Computed values

PBE+D3(BJ) run on AlAs (aluminum arsenide), neutral Al vacancy (V(Al)), 32-atom supercell (remark: doubtful: the moment doesn't fit the electron count, so bands are partly filled on this k-mesh) finished: total spin magnetic moment of the cell = 1.692 μ_B, largest atomic spin magnetic moment = 0.143 μ_B
DFT-PBE run on rutile VO2 (P42/mnm), (100) surface, 6.8 Å film finished: magnetic moment = 0.3 μB/atom
DFT-PBEsol run on WP (I41md) finished: N(E) within ~0.2 eV of E_F = 0.528 states/eV per atom, mean magnitude of the group velocity on the Fermi surface = 4.803 10⁵ m/s
DFT-PBE run on hexagonal Ag3 In1 (11-20) (P-6m2, No. 187), 9.2-Å-thick slab finished: N(E) within ~0.2 eV of E_F = 0.345 states/eV per atom
rVV10 run on As1 Bi1 Se1 Te2, nanosheet (remark: doubtful) finished: valence band maximum below the vacuum level = 5.6 eV
HSE06@PBE run on AlN (aluminum nitride), (10-10) face, 8.1-Å-thick slab finished: electron affinity χ = 2.8 eV; vs lab value: AlN (wurtzite, P63mc): electron affinity = 1.9 eV (298 K)
DFT (LDA) run on rhombohedral Al1 N2 Nb1 (11-20) (R-3m, No. 166), 8.7-Å-thick slab finished: computed energy band gap = 0.0 eV
MACE-MPA-0 (machine-learned potential) run on monoclinic Al2 Co1 Ni1 (P21, No. 4) (remark: without LO-TO splitting) finished: maximum zone-center phonon frequency (no LO-TO splitting) = 364 cm-1
rev-vdW-DF2 run on Mo1 O8 Re1 W2, nanosheet (remark: doubtful) finished: N(E) within ~0.4 eV of E_F = 0.273 states/eV per atom
DFT (LDA) run on monoclinic Al1 Ga2 N2 P1 (Cm, No. 8), Cd dopant on a Ga site (Cd(Ga)) (site 2 of 4), 1/8 substitution (remark: doubtful: it includes the strain energy of another functional's geometry) finished: energy of substitution = 1.2 eV
SCAN run on monoclinic Hf1 S8 Zr3 (Pm, No. 6), Y dopant on a Zr site (Y(Zr)) (site 1 of 3), 1/6 substitution (remark: doubtful: it includes the strain energy of another functional's geometry) finished: energy of substitution = 0.3 eV
PBE+U run on rhombohedral Li2 Nb1 O6 Ta1 (R3, No. 146), Mn dopant on a Li site (Mn(Li)) (site 1 of 2), 1/8 substitution (remark: doubtful: the moment doesn't fit the electron count, so bands are partly filled on this k-mesh) finished: total spin magnetic moment of the cell = 4.897 μ_B, largest atomic spin magnetic moment = 4.543 μ_B
HSE06@PBE run on rhombohedral InSe (indium monoselenide) (R3m, No. 160) finished: computed energy band gap = 0.9 eV; vs lab value: band gap = 1.26 eV (300 K, Photoluminescence)
MACE-MPA-0 (machine-learned potential) run on tetragonal Ge2 Hf1 O8 Zr1 (I-4, No. 82), neutral O vacancy (V(O)) (site 1 of 2), 24 atoms per supercell, pure elements as reference finished: defect formation enthalpy ΔH_f = 4.1 eV
DFT-r2SCAN run on rhombohedral Ag4 Li2 Mg1 Zn1 (R-3m, No. 166), neutral Li on the Mg site (Li(Mg)), 32 atoms per supercell, pure elements as reference (remark: doubtful: it includes the strain energy of another functional's geometry) finished: defect formation enthalpy ΔH_f = 0.2 eV
DFT-r2SCAN run on orthorhombic Ca2Sn (dicalcium stannide) (Pnma, No. 62) (remark: doubtful: it includes the strain energy of another functional's geometry) finished: E_f = -0.8 eV per atom